DFT results

Compound & Space group & System & experiment & Method & Remark & Result \\
\hline
ordered PbS0.25Se0.75 & R-3m, no. 166 & -1% axial strain in the [11-20] direction & - & PBEsol & - & length of lattice vector c 42.10 Å; volumetric mass density 8.254 g/cm3; mean distance to the closest neighbouring atom 3.010 Å; smallest first-neighbour distance of sulfur 2.961 Å; longest S bond length in the first coordination shell 2.973 Å; ⟨ε_⊥⟩ 0.325 % \\
Fe-Co-Pt compound Fe4CoPt5 & P4/mmm, no. 123 & -1.5% axial strain in the [100] direction & - & PBEsol & - & length of lattice vector c 18.75 Å; volumetric mass density 15.79 g/cm3; mean distance to the closest neighbouring atom 2.634 Å; smallest first-neighbour distance of platinum 2.631 Å; longest Pt bond length in the first coordination shell 2.677 Å; ⟨ε_⊥⟩ 0.369 % \\
YSi2TaO8 & I-4m2 & +2% uniaxial strain along [100] & - & PBE & - & length of lattice vector c 5.957 Å; volumetric mass density 5.488 g/cm3; mean distance to the closest neighbouring atom 1.734 Å; smallest first-neighbour distance of tantalum 2.111 Å; longest Ta bond length in the first coordination shell 2.180 Å; ⟨ε_⊥⟩ -0.294 % \\
potassium bromide (K2Br3) & R-3c, no. 167 & - & - & PBEsol & doubtful & length of lattice vector c 15.86 Å \\
In3PSb2 & I4/mmm, no. 139 & +0.8% axial strain in the [100] direction & - & r2SCAN & - & length of lattice vector c 17.73 Å; volumetric mass density 6.594 g/cm3; mean distance to the closest neighbouring atom 2.833 Å; smallest first-neighbour distance of antimony 2.979 Å; longest Sb bond length in the first coordination shell 3.194 Å; ⟨ε_⊥⟩ -0.268 % \\
lead titanium tin oxide (Pb2TiSnO6) & I4/m, no. 87 & +1% (110) biaxial strain & - & LDA & - & length of lattice vector c 8.093 Å; volumetric mass density 8.940 g/cm3; mean distance to the closest neighbouring atom 2.088 Å; smallest first-neighbour distance of oxygen 1.929 Å; longest O bond length in the first coordination shell 2.073 Å; (110) out-of-plane strain -0.781 % \\
gold copper germanide (AuCuGe2) & P-3m1, no. 164 & +2% (10-10) biaxial strain & - & PBE & - & length of lattice vector c 5.372 Å; volumetric mass density 9.245 g/cm3; mean distance to the closest neighbouring atom 2.593 Å; smallest first-neighbour distance of germanium 2.561 Å; longest Ge bond length in the first coordination shell 2.743 Å; (10-10) out-of-plane strain -2.362 % \\
PtPd3CuAl3 & P4mm & -2.4% biaxial strain in the (100) plane & - & r2SCAN & - & length of lattice vector c 11.91 Å; volumetric mass density 9.815 g/cm3; mean distance to the closest neighbouring atom 2.603 Å; smallest first-neighbour distance of platinum 2.573 Å; longest Pt bond length in the first coordination shell 3.168 Å; (100) out-of-plane strain 4.699 % \\
h-tungsten(VI) oxide & P6/mmm, no. 191 & -2% (10-10) biaxial strain & unstrained WO3 (P21/c): density 7.16 g/cm³; unstrained WO3 (P6/mmm): a = 7.298, c = 3.899 Å (diffraction) & PBEsol & - & length of lattice vector c 3.732 Å; volumetric mass density 6.610 g/cm3; mean distance to the closest neighbouring atom 1.882 Å; smallest first-neighbour distance of oxygen 1.866 Å; longest O bond length in the first coordination shell 1.908 Å; (10-10) out-of-plane strain 0.656 % \\
BiBa2SbO6 & R-3, no. 148 & +0.8% (10-10) biaxial strain & unstrained BiBa2SbO6 (R-3): a = 6.057, c = 14.781 Å (diffraction) & PBEsol & - & length of lattice vector c 14.74 Å; volumetric mass density 7.470 g/cm3; mean distance to the closest neighbouring atom 2.176 Å; smallest first-neighbour distance of bismuth 2.314 Å; longest Bi bond length in the first coordination shell 2.320 Å; (10-10) out-of-plane strain -1.329 % \\
ordered Ga0.75Al0.25N & P3m1, no. 156 & +1.2% (10-10) biaxial strain & - & PBEsol & - & length of lattice vector c 10.40 Å; volumetric mass density 5.356 g/cm3; mean distance to the closest neighbouring atom 1.932 Å; smallest first-neighbour distance of nitrogen 1.911 Å; longest N bond length in the first coordination shell 1.975 Å; (10-10) out-of-plane strain -0.742 % \\
SnMo6S8 Chevrel phase & - & +1.6% (10-10) biaxial strain & unstrained SnMo6S8 (R-3): a = 9.164, c = 11.38 Å (diffraction) & PBEsol & - & length of lattice vector c 11.52 Å; volumetric mass density 5.788 g/cm3; mean distance to the closest neighbouring atom 2.426 Å; smallest first-neighbour distance of molybdenum 2.379 Å; longest Mo bond length in the first coordination shell 2.761 Å; (10-10) out-of-plane strain -1.746 % \\
ordered AlTe0.5Se0.5 & R3m, no. 160 & - & - & PBE+D3(BJ) & doubtful & length of lattice vector c 24.91 Å \\
Zr6Ba2BCl17 & I4/m, no. 87 & +2.4% (110) biaxial strain & unstrained Zr6Ba2BCl17 (I4/m): a = 11.473, c = 9.881 Å (diffraction) & PBEsol & - & length of lattice vector c 10.08 Å; volumetric mass density 3.578 g/cm3; mean distance to the closest neighbouring atom 2.537 Å; smallest first-neighbour distance of zirconium 2.281 Å; longest Zr bond length in the first coordination shell 2.715 Å; (110) out-of-plane strain -1.517 % \\
Zn2Mg2S3Se & P3m1, no. 156 & +2.4% (10-10) biaxial strain & - & PBEsol & - & length of lattice vector c 13.26 Å; volumetric mass density 3.327 g/cm3; mean distance to the closest neighbouring atom 2.398 Å; smallest first-neighbour distance of zinc 2.344 Å; longest Zn bond length in the first coordination shell 2.401 Å; (10-10) out-of-plane strain -2.191 % \\
Ce-Zn compound CeZn5 & P6/mmm, no. 191 & +2.4% (11-20) biaxial strain & unstrained CeZn5 (hexagonal, P6/mmm): a = 5.42, c = 4.17 Å & PBEsol & - & length of lattice vector c 4.280 Å; volumetric mass density 7.532 g/cm3; mean distance to the closest neighbouring atom 2.677 Å; smallest first-neighbour distance of cerium 3.030 Å; longest Ce bond length in the first coordination shell 3.418 Å; (11-20) out-of-plane strain -2.042 % \\
gold(I) bromide & P42/ncm, no. 138 & -1% axial strain in the [100] direction & unstrained AuBr (P42/ncm): a = 4.296, c = 12.146 Å (diffraction); unstrained AuBr (tetragonal): density 8.2 g/cm³ (298 K) & PBE+D3(BJ) & - & length of lattice vector c 12.38 Å; volumetric mass density 8.438 g/cm3; mean distance to the closest neighbouring atom 2.486 Å; smallest first-neighbour distance of bromine 2.486 Å; longest Br bond length in the first coordination shell 2.486 Å; ⟨ε_⊥⟩ 0.423 % \\
ordered Hf0.75Zr0.25O2 & P-4m2, no. 115 & +1.5% axial strain in the [100] direction & - & PBE & - & length of lattice vector c 10.47 Å; volumetric mass density 9.194 g/cm3; mean distance to the closest neighbouring atom 2.067 Å; smallest first-neighbour distance of zirconium 2.066 Å; longest Zr bond length in the first coordination shell 2.090 Å; ⟨ε_⊥⟩ -0.495 % \\
barium calcium titanium oxide (BaCaTi2O6) & P4mm, no. 99 & - & - & PBE & doubtful & length of lattice vector c 8.389 Å \\
HfZrO4 & P-4m2 & +1% uniaxial strain along [100] & - & PBE & - & length of lattice vector c 5.243 Å; volumetric mass density 8.086 g/cm3; mean distance to the closest neighbouring atom 2.076 Å; smallest first-neighbour distance of zirconium 2.070 Å; longest Zr bond length in the first coordination shell 2.088 Å; ⟨ε_⊥⟩ -0.343 % \\
Mg-La-Y compound Mg5LaY4 & P4/mmm, no. 123 & -1.5% axial strain in the [100] direction & - & PBE & - & length of lattice vector c 19.42 Å; volumetric mass density 3.643 g/cm3; mean distance to the closest neighbouring atom 3.301 Å; smallest first-neighbour distance of lanthanum 3.435 Å; longest La bond length in the first coordination shell 4.018 Å; ⟨ε_⊥⟩ 0.625 % \\
Zr-Mo-Ga-Sn compound Zr3Mo3GaSn & R3, no. 146 & +2.25% axial strain in the [1-100] direction & - & PBEsol & - & length of lattice vector c 8.971 Å; volumetric mass density 8.615 g/cm3; mean distance to the closest neighbouring atom 2.643 Å; smallest first-neighbour distance of tin 2.859 Å; longest Sn bond length in the first coordination shell 3.016 Å; ⟨ε_⊥⟩ -0.754 % \\
orthorhombic germanium monosulfide & - & - & a = 10.494, b = 3.642, c = 4.305 Å (orthorhombic layered, single crystal, 300 K, single-crystal XRD, on the paper's own axes) & rev-vdW-DF2 & doubtful & length of lattice vector c 4.316 Å \\
Y-Ni-Al compound YNi4Al & P-6m2, no. 187 & +1% (10-10) biaxial strain & - & PBE & - & length of lattice vector c 3.904 Å; volumetric mass density 6.708 g/cm3; mean distance to the closest neighbouring atom 2.505 Å; smallest first-neighbour distance of aluminum 2.437 Å; longest Al bond length in the first coordination shell 2.458 Å; (10-10) out-of-plane strain -0.857 % \\
Zr3Si5C8 & P-4 & +1% biaxial strain in the (100) plane & - & LDA & - & length of lattice vector c 9.033 Å; volumetric mass density 4.352 g/cm3; mean distance to the closest neighbouring atom 1.944 Å; smallest first-neighbour distance of carbon 1.890 Å; longest C bond length in the first coordination shell 2.153 Å; (100) out-of-plane strain -1.156 % \\
cinnabar-type cadmium telluride & P3121, no. 152 & -3% (10-10) biaxial strain & unstrained CdTe (zincblende, F-43m): density 5.87 g/cm³ & PBE & - & length of lattice vector c 10.12 Å; volumetric mass density 6.428 g/cm3; mean distance to the closest neighbouring atom 2.844 Å; smallest first-neighbour distance of tellurium 2.834 Å; longest Te bond length in the first coordination shell 2.876 Å; (10-10) out-of-plane strain 3.188 % \\
potassium tantalum niobium oxide (K2TaNbO6) & P4/mmm, no. 123 & +4.5% axial strain in the [100] direction & - & LDA & - & length of lattice vector c 7.857 Å; volumetric mass density 5.835 g/cm3; mean distance to the closest neighbouring atom 2.146 Å; smallest first-neighbour distance of oxygen 1.964 Å; longest O bond length in the first coordination shell 2.065 Å; ⟨ε_⊥⟩ -0.612 % \\
rubidium copper scandium nitride (RbCuScN2) & P-4m2, no. 115 & +1% axial strain in the [100] direction & - & PBE & - & length of lattice vector c 6.412 Å; volumetric mass density 3.836 g/cm3; mean distance to the closest neighbouring atom 2.277 Å; smallest first-neighbour distance of nitrogen 2.074 Å; longest N bond length in the first coordination shell 2.138 Å; ⟨ε_⊥⟩ -0.410 % \\
YbMg2SbBi & P3m1, no. 156 & -0.75% axial strain in the [0001] direction & - & PBE & doubtful & length of lattice vector c 7.548 Å; longest Mg bond length in the first coordination shell 3.365 Å \\
famatinite Ga0.75Al0.25As & - & +0.5% (100) biaxial strain & - & r2SCAN & - & length of lattice vector c 11.39 Å; volumetric mass density 4.855 g/cm3; mean distance to the closest neighbouring atom 2.459 Å; smallest first-neighbour distance of arsenic 2.458 Å; longest As bond length in the first coordination shell 2.461 Å; (100) out-of-plane strain -0.445 % \\
Hf5TiN6 & P4/mmm & -1% uniaxial strain along [100] & - & PBEsol & - & length of lattice vector c 13.41 Å; volumetric mass density 12.88 g/cm3; mean distance to the closest neighbouring atom 2.192 Å; smallest first-neighbour distance of hafnium 2.141 Å; longest Hf bond length in the first coordination shell 2.292 Å; ⟨ε_⊥⟩ 0.290 % \\
zirconium indium sulfide (Zr2InS3) & P-3m1, no. 164 & -0.8% (10-10) biaxial strain & - & PBE & - & length of lattice vector c 11.24 Å; volumetric mass density 4.991 g/cm3; mean distance to the closest neighbouring atom 2.713 Å; smallest first-neighbour distance of indium 3.384 Å; longest In bond length in the first coordination shell 3.679 Å; (10-10) out-of-plane strain 0.468 % \\